Calculated properties

With DFT (r2SCAN), we obtain for SmCuO2 (R-3m) (remark: 4f moments left out) a net spin moment of 0.0 μB/atom.
Calculations on rhombohedral Ga2Zr5N3 (R-3m, No. 166) with DFT (r2SCAN) yield an E_f of -1.4 eV atom⁻¹.
With an optimally tuned hybrid (PBE-based, with a spin-orbit correction), we obtain for hexagonal CaIn2P2 (P63/mmc, No. 194) a calculated lowest direct band gap minus fundamental band gap from the optimally tuned hybrid of 0.17 eV.
With DFT (r2SCAN), we obtain for Ge2Te3 (P-31m) a G-modulus of 10 GPa and an elastic modulus (E) of 26 GPa.
With DFT (r2SCAN), we obtain for orthorhombic calcium scandium oxide (Pnma, No. 62) a ρ_calc of 3.93 g cm⁻³, an energy above the lowest-energy combination of other phases of -16 meV per atom and a crystal binding energy relative to isolated atoms of 6.75 eV atom⁻¹. When CaSc2O4 (Pnma) is measured, the density is 3.89 g/cm³.
With DFT (r2SCAN), we obtain for hexagonal Zr2ZnC (P63/mmc, No. 194) a bulk modulus of 117 GPa.
Calculations on Si2Se (Imma) with r²SCAN+rVV10 yield a ρ_calc of 3.27 g cm⁻³, an energy above the lowest-energy combination of other phases of 146 meV per atom and a crystal binding energy relative to isolated atoms of 4.22 eV atom⁻¹.
With the RPA on formation and cohesion (on r²SCAN's orbitals), we obtain for orthorhombic HgIn2Te2 (Ibam, No. 72) (remark: from fcc In) a formation energy E_f at the RPA level of -0.10 eV atom⁻¹.
With DD-r²SCANH with spin-orbit coupling, we obtain for hafnon (hafnium(IV) silicate) a DD-r²SCANH direct–fundamental gap difference Eg,dir − Eg of 0.40 eV.
Calculations on orthorhombic Ag3AsSe4 (Pmn21, No. 31) with r²SCAN, harmonic yield a lowest zone-center optical phonon frequency from r2SCAN (imaginary modes shown as negative) of 17 cm^-1, a highest q = 0 phonon frequency from the analytic part of the r2SCAN dynamical matrix of 277 cm^-1, a min. cell-doubling phonon freq. (r2SCAN, imaginary as negative) of 16 cm^-1, a frequency of the leading phonon instability in r²SCAN (negative, 0 if no mode is unstable) of 0 cm^-1, a phonon cutoff frequency from r2SCAN of 281 cm^-1 and an avg. phonon freq. (DFT, r2SCAN) of 118 cm^-1.
With r²SCAN+U, we obtain for orthorhombic InV2O5 (Cmcm, No. 63) an E_f of -2.3 eV atom⁻¹.
Calculations on Dy3FeSi2 (Pnma) with DFT (r2SCAN) yield an E_f of -0.6 eV atom⁻¹.
With DFT (r2SCAN), we obtain for orthorhombic MnRhSi (Pnma, No. 62) an average volume per atom of 14 Å^3/atom.
Calculations on monoclinic trititanium pentaoxide (C2/m, No. 12) with r²SCAN+U yield an average volume per atom of 11 Å^3/atom. As measured, it has a volume of 10.93 Å³/atom (diffraction).
With G0W0@r²SCAN, we obtain for orthorhombic Li2S2O7 (Pnma, No. 62) a smallest direct quasiparticle gap from G0W0 on top of r2SCAN of 10.02 eV and a direct QP gap minus fundamental QP gap (G_0W_0 from r2SCAN) of 0.00 eV.
Calculations on a (001)-oriented monoclinic YAu3Ga2 surface (C2/m, No. 12) with DFT (r2SCAN) yield a workfunction of 4.4 eV.
Calculations on Li3FeO3 (Pnma) with r²SCAN+U yield a ρ_calc of 2.98 g cm⁻³ and an energy above the lowest-energy combination of other phases of 34 meV per atom.
With DFT (r2SCAN), we obtain for tetragonal Fe5GaGe2 (I4/mmm, No. 139) an E_f of 0.0 eV atom⁻¹.
With r²SCAN+U, we obtain for cubic Sr2MnZrO6 (Fm-3m, No. 225) a net spin moment of 0.0 μB/atom.
With r²SCAN+rVV10, we obtain for monoclinic Ba2SiSe3S (P21/m, No. 11) an average volume per atom of 29 Å^3/atom.
With r²SCAN+U, we obtain for trigonal titanium(IV) oxide (P-31m, No. 162) a bulk modulus of 236 GPa. Measurements on TiO2 (rutile, P42/mnm) find a bulk modulus of 210.6 GPa (298 K, Reuss value from single-crystal elastic constants).
With r²SCAN+rVV10, we obtain for the (10-10) surface of Sc3GeN2 (P63/mmc) a workfunction of 3.0 eV.
Calculations on calcium ferrite-type CaAl2O4 (Pnma) with DFT (r2SCAN) yield a net spin moment of 0.0 μB/atom.
Calculations on a (100)-oriented cubic Ti4Zn2O surface (Fd-3m, No. 227) with DFT (r2SCAN) yield a workfunction of 4.0 eV.